DFT results

Task: estimate the PBEsol result for O_Cl (2-fold site) in MgTl2Cl4 in C2/m (5% O).
Answer: calculated widest band gap in the vicinity of the Fermi level 2.417 eV and calculated energy separation between the highest filled and lowest empty states 0.367 eV

Task: estimate the M08-SO result for Sb_Se (next to 1 As and 1 Se) in As2Se5 in Fdd2 (1 in 20) (remark: doubtful).
Answer: calculated widest band gap in the vicinity of the Fermi level 3.006 eV, total magnetization of the cell 1 μB and largest local spin magnetic moment μ_spin 0.549 μB

Task: estimate the HSE06 result for NaSr2InBr6 in R3.
Answer: calculated widest band gap in the vicinity of the Fermi level 4.205 eV and calculated energy separation between the highest filled and lowest empty states 4.205 eV

Task: estimate the r2SCAN+rVV10 result for Co_Fe in double perovskite Ca2FeSbO6 (1 in 4) (remark: not the ground state).
Answer: calculated widest band gap in the vicinity of the Fermi level 0.702 eV and calculated energy separation between the highest filled and lowest empty states 0.702 eV

Q: What does DD-r2SCANH give for P_Sb in Sr3BSbO3 in P63/mmc (1 in 6)?
A: The calculated widest band gap in the vicinity of the Fermi level is 3.605 eV and the calculated energy separation between the highest filled and lowest empty states is 3.605 eV.

Task: estimate the SCAN+rVV10 result for neutral antisite vanadium on the Ta sublattice in TaVO5 in Pmc21 (28-atom cell).
Answer: calculated widest band gap in the vicinity of the Fermi level 1.671 eV and calculated energy separation between the highest filled and lowest empty states 1.671 eV

Task: estimate the PBEsol result for As_S in SrCuSF in P4/nmm (1 in 8).
Answer: calculated widest band gap in the vicinity of the Fermi level 1.417 eV and calculated energy separation between the highest filled and lowest empty states 0.000 eV
As measured, undoped SrCuSF (P4/nmm) has a band gap of 3.1 eV.

Task: estimate the WC result for Si_Ga in CsGaSe2 in C2/c (1 in 8).
Answer: calculated widest band gap in the vicinity of the Fermi level 2.199 eV and calculated energy separation between the highest filled and lowest empty states 0.000 eV

Q: What does DD-r2SCANH give for Sc_Cu in chalcopyrite-type CuPN2 (1 in 8) (remark: doubtful: the moment doesn't fit the electron count, so bands are partly filled on this k-mesh)?
A: The calculated widest band gap in the vicinity of the Fermi level is 2.419 eV, the calculated energy separation between the highest filled and lowest empty states is 0.000 eV, the total magnetization of the cell is 1.738 μB and the largest local spin magnetic moment μ_spin is 0.708 μB.

Q: What does HSE06 give for Cu2TlInS4 in I-4 (remark: doubtful)?
A: The calculated widest band gap in the vicinity of the Fermi level is 0.537 eV.

Q: What does r2SCAN+D3(BJ) give for O_i× in TeSe2 in C2 (24-atom cell)?
A: The calculated widest band gap in the vicinity of the Fermi level is 0.837 eV and the calculated energy separation between the highest filled and lowest empty states is 0.837 eV.

Q: What does PBEsol give for Pt_Ge in rutile GeO2 (1 in 8)?
A: The calculated widest band gap in the vicinity of the Fermi level is 1.237 eV and the calculated energy separation between the highest filled and lowest empty states is 1.237 eV.
As measured, undoped GeO2 (rutile, P42/mnm) has a band gap of 4.68 eV (10 K, optical absorption).

Q: What does LDA give for Ba3VO6 in Cmc21?
A: The calculated widest band gap in the vicinity of the Fermi level is 2.289 eV and the calculated energy separation between the highest filled and lowest empty states is 0.021 eV.

Task: estimate the DD-RSH-CAM result for N_O in AgZn2AlO4 in I-42m (1 in 20).
Answer: calculated widest band gap in the vicinity of the Fermi level 3.397 eV, calculated energy separation between the highest filled and lowest empty states 3.397 eV, total magnetization of the cell 1 μB and largest local spin magnetic moment μ_spin 0.535 μB

Q: What does HSE06 give for epsilon-VPO5 in Cc?
A: The calculated widest band gap in the vicinity of the Fermi level is 3.240 eV and the calculated energy separation between the highest filled and lowest empty states is 3.240 eV.

Task: estimate the HSE06 result for Sc2ZnSnN4 in Pm.
Answer: calculated widest band gap in the vicinity of the Fermi level 2.013 eV and calculated energy separation between the highest filled and lowest empty states 2.013 eV

Q: What does PBEsol give for P_Mg in ilmenite-type MgGeO3 in R-3 (1 in 8)?
A: The calculated widest band gap in the vicinity of the Fermi level is 1.614 eV and the calculated energy separation between the highest filled and lowest empty states is 0.000 eV.
Measurements on undoped MgGeO3 (Pbca) find an optical gap of 5.68 eV (polycrystal, 295 K, diffuse reflectance).

Task: estimate the PBEsol result for Cd2Zn3S5 in Cm.
Answer: calculated widest band gap in the vicinity of the Fermi level 1.494 eV and calculated energy separation between the highest filled and lowest empty states 1.494 eV

Task: estimate the r2SCAN result for V_Sr× (next to 4 F and 5 O) in Sr2FeO3F in I4mm (28-atom cell).
Answer: calculated widest band gap in the vicinity of the Fermi level 0.549 eV and calculated energy separation between the highest filled and lowest empty states 0.549 eV

Task: estimate the HISS result for Ga_P× (site 3 of 3) in Ga8NP7 in R3 (32-atom cell).
Answer: calculated widest band gap in the vicinity of the Fermi level 0.610 eV and calculated energy separation between the highest filled and lowest empty states 0.610 eV

Q: What does r2SCAN+rVV10 give for Cu2ZnSnS4 in I-42m?
A: The calculated widest band gap in the vicinity of the Fermi level is 0.342 eV and the calculated energy separation between the highest filled and lowest empty states is 0.342 eV.

Q: What does HSE06+D3(BJ) give for Hf3ZrS2Se6 in P3m1?
A: The calculated widest band gap in the vicinity of the Fermi level is 0.963 eV and the calculated energy separation between the highest filled and lowest empty states is 0.963 eV.

Task: estimate the HISS result for C_Zn in Zn2SiO4 phase II (1 in 8).
Answer: calculated widest band gap in the vicinity of the Fermi level 3.737 eV and calculated energy separation between the highest filled and lowest empty states 3.737 eV
In the lab, undoped Zn2SiO4 (willemite, R-3) shows a band gap of 5.4 eV.

Q: What does HSE06 give for Ca_Sr× in SrCaZn2As3 in P-1 (28-atom cell)?
A: The calculated widest band gap in the vicinity of the Fermi level is 0.832 eV and the calculated energy separation between the highest filled and lowest empty states is 0.832 eV.

Q: What does PBEsol give for V_Al× (site 1 of 2) in InGaAl2N4 in P-42c (32-atom cell)?
A: The calculated widest band gap in the vicinity of the Fermi level is 0.820 eV and the calculated energy separation between the highest filled and lowest empty states is 0.296 eV.

Task: estimate the DSH result for LaLuNb2O8 in P2.
Answer: calculated widest band gap in the vicinity of the Fermi level 6.054 eV and calculated energy separation between the highest filled and lowest empty states 6.054 eV

Q: What does HSE06 give for Ga3Al4PAs6 in Cm?
A: The calculated widest band gap in the vicinity of the Fermi level is 2.093 eV and the calculated energy separation between the highest filled and lowest empty states is 2.093 eV.

Task: estimate the HSE06 result for GdBiO3 in Cm.
Answer: calculated widest band gap in the vicinity of the Fermi level 4.012 eV, calculated energy separation between the highest filled and lowest empty states 4.012 eV and largest local spin magnetic moment μ_spin 6.914 μB
Experiment gives GdBiO3 (fluorite-type cubic, Fm-3m) a band gap of 2.25 eV (powder, UV-Vis diffuse reflectance).

Task: estimate the HISS result for Fe_Al (6-fold site) in sillimanite (Al2SiO5) in Pnma (1 in 8).
Answer: calculated widest band gap in the vicinity of the Fermi level 4.909 eV, calculated energy separation between the highest filled and lowest empty states 4.909 eV, total magnetization of the cell 5 μB and largest local spin magnetic moment μ_spin 4.245 μB
Measurements on undoped Al2SiO5 (Pnma) find a band gap of 9.1 eV (single crystal, XPS valence edge plus core-level electron energy loss onset).

Task: estimate the HSE06+D3(BJ) result for CdSn2I6 in C2/m.
Answer: calculated widest band gap in the vicinity of the Fermi level 2.185 eV and calculated energy separation between the highest filled and lowest empty states 2.185 eV

Q: What does r2SCAN+D3(BJ) give for I substituting for Br in Cs2SnBr2Cl4 in I4/mmm (1 in 8) (remark: doubtful: the result may have an error that comes from the set-up or the analysis)?
A: The calculated widest band gap in the vicinity of the Fermi level is 2.546 eV.

Task: estimate the r2SCAN result for O substituting for N (site 1 of 8) in InGa5Al2N8 in Cm (1 in 16).
Answer: calculated widest band gap in the vicinity of the Fermi level 1.595 eV and calculated energy separation between the highest filled and lowest empty states 0.000 eV